cubic S1 Y1 in No. 225, lattice fixed to that of LaS
functional: DFT-PBEsol
incompressibility: 40 GPa
lab value: unstrained S1 Y1 (Fm-3m): bulk modulus = 96.95 GPa (single crystal, from ultrasonic single-crystal elastic constants)

orthorhombic Al2 Cu1 Ir1 in No. 67, under biaxial strain of +1.2% in the (010) plane
functional: DFT-PBEsol
cell volume per atom: 13.5 Å3/atom